First-principles data

DFT (r2SCAN) run on scheelite-type lanthanum arsenate finished: a-axis length = 5.190 Å, cell length c = 11.88 Å; vs observed: a = 5.169 Å (X-ray diffraction)
DFT (r2SCAN) run on V2MoFe in P4/mmm, Ni on the Fe site, 1 out of 8 (remark: doubtful: the cells may be in different spin or electronic states, so their differences needn't come from the stated change) finished: a-axis length = 4.208 Å, cell length c = 3.038 Å, average bond length at the dopant site (8 nearest neighbors) = 2.599 Å, relative change in volume per atom = 4.058 %
DFT (PBEsol) run on AgAlSnTe4 in I-4 finished: a-axis length = 6.176 Å, cell length c = 11.79 Å
hybrid DFT (HSE06) run on copper(II) tantalate in P-1 (remark: not the ground state) finished: a-axis length = 3.858 Å, length of lattice vector b = 5.171 Å, cell length c = 6.473 Å, volumetric mass density = 7.655 g/cm³, ⟨dNN⟩ = 1.871 Å, shortest interatomic distance = 1.798 Å
r²SCAN+D3(BJ) run on PtTe in R-3m, Sn substituting for Te, 1 in 14 finished: a-axis length = 3.961 Å, cell length c = 20.03 Å, average bond length at the dopant site (3 nearest neighbors) = 2.640 Å, relative change in volume per atom = -0.503 %
DFT (r2SCAN) run on CaAu2Al in R-3m finished: a-axis length = 4.452 Å, cell length c = 15.15 Å
DFT (r2SCAN) run on CoAg in P-3m1, Fe on the Co site (3-fold site), with 6.25% iron (remark: doubtful: differences from other cells or methods may come from unequal k-meshes, smearings or other settings) finished: a-axis length = 2.714 Å, cell length c = 18.04 Å, average bond length at the dopant site (3 nearest neighbors) = 2.369 Å, relative change in volume per atom = 0.657 %
DFT (r2SCAN) run on LaIr2SnGe in P4/nmm finished: a-axis length = 4.429 Å, cell length c = 10.43 Å